First-principles data

## Zn2In2NbN5 (P21)
r2SCAN results
mean atomic volume: 14 Å3/atom

## BaTi(BO3)2 (P-31c)
HSE06 results
calculated smallest direct gap: 4.20 eV

## Ag2AlBO4 (P21/c)
r2SCAN results
mean atomic volume: 11 Å3/atom

## BaAg<sub>4</sub>O<sub>3</sub> (P4/mmm, #123)
r2SCAN results
crystallographic density D<sub>x</sub>: 7.83 g/cm³
E<sub>compound</sub> − E<sub>competing</sub> phases: 27 meV per atom
cohesive energy: 3.60 eV/atom
DOS at the Fermi level: 0.23 per eV per atom

## hexagonal Ti<sub>5</sub>Si<sub>3</sub>
r2SCAN results
modulus of rigidity: 102.6 GPa
tensile modulus: 250 GPa
experiment: shear modulus 96 GPa (single crystal, Hill average of elastic constants measured by resonance), Young's modulus 225 GPa (Mn5Si3 type)

## Nb<sub>15</sub>Al<sub>3</sub>Sn<sub>2</sub> (R-3, #148)
r2SCAN results
B<sub>0</sub>: 166 GPa

## B1 ScS
r2SCAN results
net spin moment: 0.0 μ_B/atom

## CuC (P6/mmm, #191)
r2SCAN+rVV10 results
crystallographic density D<sub>x</sub>: 5.37 g/cm³
E<sub>compound</sub> − E<sub>competing</sub> phases: 315 meV per atom
cohesive energy: 5.61 eV/atom
DOS at the Fermi level: 0.18 per eV per atom
experiment: CuC (face-centered tetragonal, CaC2-like): density 4.62 g/cm³ (pycnometry)